When MoSeTe [P63mc] is calculated with LDA, the calculated band-gap energy is 0.49 eV. We ran HSE06 on a sheet of HfZrSe4 (uniaxially strained by +2% along a shortest lattice vector) and found that its calculated band-gap energy is 1.02 eV. When Sn4S5Se3 [P3m1] ((0001)-plane biaxial strain: -1.5%) is calculated with PBEsol0, the calculated band-gap energy is 1.47 eV. In experiments on unstrained SnS1.25Se0.75 (alloy, P-3m1), the optical gap is 1.71 eV (300 K, piezoreflectance). We ran WC on CaMgNb2P4 [P4/mmm] (on the lattice of CaMgTi2P4) and found that its calculated band-gap energy is 0.00 eV. We ran LDA on wurtzite zinc monoselenide [P63mc] and found that its calculated band-gap energy is 1.30 eV. When it is measured, the band gap is 2.83 eV (wurtzite). We ran WC on WSe3 [P21/c] and found that its calculated band-gap energy is 0.00 eV. When InAlPSb [R3m] is calculated with HSE06, the calculated band-gap energy is 0.89 eV. We ran PBE+D3(BJ) on LiInNCl [R3m] and found that its calculated band-gap energy is 1.07 eV. When beta-gallium monosulfide [P63/mmc] is calculated with HSE06@PBE, the calculated band-gap energy is 2.25 eV. In the lab, it shows a band gap of 2.53 eV (beta polytype, hexagonal, 300 K, photomodulated reflectance). We ran PBE on La2ZnNbO6 [P4/mmm] and found that its calculated band-gap energy is 0.00 eV. When ScGaO3 [R3c] (+2% biaxial strain parallel to (0001), zero out-of-plane strain) is calculated with r2SCAN, the calculated band-gap energy is 3.73 eV. We ran HSE06@PBE on WMoTe4 [P-3m1] (+1.5% biaxial strain parallel to (0001), zero out-of-plane strain) and found that its calculated band-gap energy is 1.09 eV. We ran vdW-DF-C09 on LuInTe2 [I4/mcm] and found that its calculated band-gap energy is 0.00 eV. When ScHfCu2 [P4/mmm] (uniaxial ε_[100] = +1%, ε_⊥ = 0) is calculated with AM05, the calculated band-gap energy is 0.00 eV. When rhombohedral perovskite cesium trichlorogermanate (+1.5% [1-100] uniaxial strain) is calculated with PBE, the calculated band-gap energy is 2.13 eV. We ran vdW-DF2 on β-silver sulfoiodide and found that its calculated band-gap energy is 0.60 eV. Experiment gives it an optical gap of 1.11 eV (β, 298 K, annealed, photoacoustic spectroscopy).